Calculated properties

- AlB2P2As in I-4m2, [001] axis strained uniaxially by +1%: r2SCAN+D4 volume 15.0 Å³ per atom
- NiRu2Al3 in P-3m1: DFT-PBEsol volume 12.7 Å³ per atom
- ordered Si0.5Ge0.5 in Pmma, biaxial ε∥ = -1.5%, (001) plane: DFT-PBEsol volume 20.9 Å³ per atom
- ordered In0.5Al0.5N in P3m1: PBE+D3 volume 13.0 Å³ per atom
- potassium hexachlorotungstate(IV) (K2WCl6) in Fm-3m: PET-MAD-S 1.6 (machine-learned potential) volume 25.6 Å³ per atom
- beta-MgPd3 in Pm-3m: SevenNet-0 (machine-learned potential) volume 15.7 Å³ per atom
- WTaGe2Si2 in P4mm: DFT (LDA) volume 14.4 Å³ per atom
- omega-titanium: DFT-PBEsol volume 16.5 Å³ per atom [experimental value: Ti (P63/mmc): volume 17.66 Å³/atom (diffraction)]
- MgO in Fm-3m, at 3 GPa: PET-MAD-S 1.6 (machine-learned potential) volume 9.1 Å³ per atom [experimental value: MgO (Fm-3m) at ambient pressure: volume 9.34 Å³/atom (296 K, diffraction)]
- RuO2 in P42/mnm: DFT-PBEsol volume 10.3 Å³ per atom [experimental value: volume 10.46 Å³/atom (diffraction)]
- TiWRuC in P63mc: DFT-PBEsol volume 12.4 Å³ per atom
- hcp zinc in P63/mmc, external pressure of 4 GPa: DFT-PBE volume 14.5 Å³ per atom [experimental value: Zn (P63/mmc) at ambient pressure: volume 15.21 Å³/atom (diffraction)]
- SrAlGeH in P3m1, biaxial ε∥ = +2%, (0001) plane: DFT-PBEsol volume 19.2 Å³ per atom
- hexagonal InGaO3 in P63/mmc, -0.8% uniaxial strain along [0001]: PET-OMat-S (machine-learned potential) volume 12.0 Å³ per atom [experimental value: unstrained InGaO3 (P63/mmc): volume 11.42 Å³/atom (diffraction)]
- Al3P2Sb in I-4m2, biaxial ε∥ = +0.8%, (001) plane: PET-OMat-S+D3(BJ) (machine-learned potential) volume 23.0 Å³ per atom
- LiAg2Al in Fm-3m: DFT (LDA) volume 14.6 Å³ per atom [experimental value: volume 15.74 Å³/atom (diffraction)]